Simulation summary

Calculations on tungsten triselenide in P4/nmm with PBE+D3(BJ) yield a volume of 33 A^3/atom. Calculations on ordered Mg0.5Cd0.5In0.5Ga1.5O4 in R3m with WC (remark: doubtful: it includes the strain energy of another functional's geometry) yield a ΔHf of -1.9 eV/atom. With PBE+D3(BJ), we obtain for GaAsS2Se2 in Pm a volume of 21 A^3/atom. Calculations on delafossite AgTaN2 (under biaxial strain of +2% in the (0001) plane) with r²SCAN yield a computed band gap of 1.3 eV. With r²SCAN, we obtain for rutile (titanium dioxide) (under biaxial strain of -1.5% in the (001) plane) a volume of 10 A^3/atom. In experiments on unstrained TiO2 (P42/mnm), the volume is 10.39 Å³/atom (diffraction). With GGA-PBEsol, we obtain for TiFeO3 in R3c an a-axis lattice constant of 5.038 Å, a unit-cell parameter c of 13.79 Å, a density of 4.985 g cm⁻³ and an average nearest-neighbor distance ⟨dNN⟩ of 1.921 Å. Experiment gives TiFeO3 (R3c) a = 5.124, c = 13.733 Å (LiNbO3-type, natural grains in shocked meteorite, electron diffraction) and a density of 4.9 g/cm³ (wangdaodeite (LiNbO3 type)). Calculations on Mn3Co3Sn2 in P4mm with GGA-PBE (remark: not the ground state; doubtful: it includes the strain energy of another functional's geometry) yield a ΔHf of 0.1 eV/atom. With HSE06@PBE, we obtain for thallium(I) chloride in Fm-3m a computed band gap of 3.3 eV. As measured, TlCl (Pm-3m) has a band gap of 3.22 eV (indirect).